crystal	symmetry	system	expt.	method	remark	result
tetragonal K2SnBr6	-	-1.2% (001) biaxial strain	-	PBE	-	volume per atom 35.1 Å^3/atom
Ag5PdSn2	#25	-	-	PET-OMat-S (machine-learned potential)	-	G_VRH 18.29 GPa; modulus of elasticity (Hill average) 50.98 GPa; Hill-averaged Poisson ratio 0.394; longitudinal acoustic velocity (polycrystalline average) 3.275 km/s; transverse sound velocity v_t of the polycrystalline aggregate 1.371 km/s; Θ_D (elastic) 173.5 K
Ga2NP	#160	at a pressure of 9 GPa	-	r²SCAN	-	calculated energy gap 0.00 eV
24R-SiC	#160	+1% (0001) biaxial strain	unstrained SiC (phase not stated): electron mass 0.6 m_e (mean value)	PBEsol	-	conduction-band effective mass 0.43 mₑ
MgGa2GeN4	Pmm2	+1% biaxial strain in the (001) plane	-	PBEsol	without LO-TO splitting	highest optical phonon frequency at Γ 749 cm^-1
Cs2BaHfS4	#164	-	-	PBE	-	enthalpy of formation -1.27 eV/atom
NaMn2InTe4	#121	-	-	r²SCAN	doubtful	directional harmonic mean hole mass ⟨1/m_h*⟩⁻¹ 1.666 mₑ
KCoMnAs2	#119	-	-	PET-OMat-S (machine-learned potential)	-	enthalpy of formation -0.38 eV/atom
CdPbH3F3	#47	-	-	SevenNet-l3i5 (machine-learned potential)	-	bulk modulus 30 GPa
CoSn2	#140	-1.5% (001) biaxial strain	-	PBEsol	without LO-TO splitting	highest optical phonon frequency at Γ 235 cm^-1
GeTa2C2Sn	#156	(0001) in-plane biaxial strain of +1%, no out-of-plane cell relaxation	-	r²SCAN	-	density of states within about 0.2 eV of the Fermi energy 0.494 states/eV per atom
ZnCd2	#140	-	-	PBE	-	volume per atom 20.4 Å^3/atom
ZrN	#194	-0.8% (0001) biaxial strain	-	PET-OMAD-S (machine-learned potential)	-	E_strain 2.362 meV/atom; average of the two in-plane principal stresses (tension taken as positive) -4.098 GPa
ZnS	#156	-	ZnS (β, zincblende, F-43m): band gap 3.84 eV	PBE	-	calculated minimum direct energy gap 2.019 eV
Cu2In2SSe3	#5	-	-	PBE	-	In-site bond length averaged over the 4 nearest neighbours 2.618 Å
CdZnSeTe	#25	(100) in-plane biaxial strain of -2.4%, no out-of-plane cell relaxation	-	BLYP+D3	-	frequency of the lowest Γ-point optical mode (negative values denote imaginary frequencies) 32.70 cm^-1
BaPd2PSb	#99	-2% (001) biaxial strain	-	PBE	-	density of states within about 0.2 eV of the Fermi energy 0.501 states/eV per atom; E_strain 7.164 meV/atom; average of the two in-plane principal stresses (tension taken as positive) -2.113 GPa
In2SbAs	#115	at a pressure of 4 GPa	-	PBE	-	unit-cell parameter a 4.418 Å; lattice parameter c 6.245 Å; density ρ 5.806 g/cm³; average nearest-neighbor distance 2.676 Å; Sb-site bond length averaged over the 4 nearest neighbours 2.768 Å
ZnIn2PbO6	#187	-	-	PBE	-	volume per atom 13.7 Å^3/atom
Ca3AsSb	Pmm2	-	-	PBE	-	longest center-to-vertex distance in the As coordination polyhedron 3.033 Å
Ca3MnO4	#123	-	-	r2SCAN+rVV10	not the ground state	enthalpy of formation -2.91 eV/atom
FePtNi2	#25	-	-	PBEsol	-	unit-cell parameter a 3.682 Å; unit-cell edge length b 3.687 Å; lattice parameter c 10.59 Å; density ρ 12.76 g/cm³; average nearest-neighbor distance 2.516 Å; smallest first-neighbour distance of iron 2.450 Å
MnS	R-3m	-0.8% uniaxial strain along [0001]	-	MACE-MPA-0 (machine-learned potential)	-	E_strain 0.253 meV/atom; uniaxial stress (+ tensile, − compressive) -0.606 GPa
InSb	Pmmn	+0.5% biaxial strain in the (100) plane	-	PBE	-	longest center-to-vertex distance in the Sb coordination polyhedron 3.107 Å; strain perpendicular to the (100) plane -0.402 %
cubic perovskite BaZrO3	-	-	formation enthalpy -1780 kJ/mol (298 K, Barin's thermochemical tables)	LDA	doubtful: it includes the strain energy of another functional's geometry	enthalpy of formation -3.88 eV/atom
GeSi3O8	#12	ε_[001] = +2%, uniaxial	-	rigid-ion Morse (force field)	-	E_strain 3.667 meV/atom; uniaxial stress (+ tensile, − compressive) 6.689 GPa
Ga2BSbAs2	#156	-	-	PBEsol	-	volume per atom 21.0 Å^3/atom
SnSiO4	#4	ε_[010] = +4.5%, uniaxial	-	PBE	-	unit-cell parameter a 5.280 Å; unit-cell edge length b 5.075 Å; lattice parameter c 7.705 Å; density ρ 3.391 g/cm³; average nearest-neighbor distance 1.744 Å; smallest first-neighbour distance of oxygen 1.630 Å
NbSeTe	#187	-	-	PBE+D3(BJ)	-	unit-cell parameter a 3.495 Å; lattice parameter c 13.13 Å; density ρ 7.160 g/cm³; average nearest-neighbor distance 2.694 Å; smallest first-neighbour distance of niobium 2.608 Å; longest center-to-vertex distance in the Nb coordination polyhedron 2.780 Å
Cd2SeS	#115	(001) in-plane biaxial strain of +1.5%, no out-of-plane cell relaxation	-	HSEsol	-	calculated minimum direct energy gap 1.495 eV
Mg2Pb3S4Se	Imm2	-	-	PBEsol	-	conduction-band effective mass 0.26 mₑ
In2GaSb3	#44	ε_[100] = +3.6%, uniaxial	-	r²SCAN	doubtful: differences from other cells or methods may come from unequal k-meshes, smearings or other settings; without LO-TO splitting	highest optical phonon frequency at Γ 204 cm^-1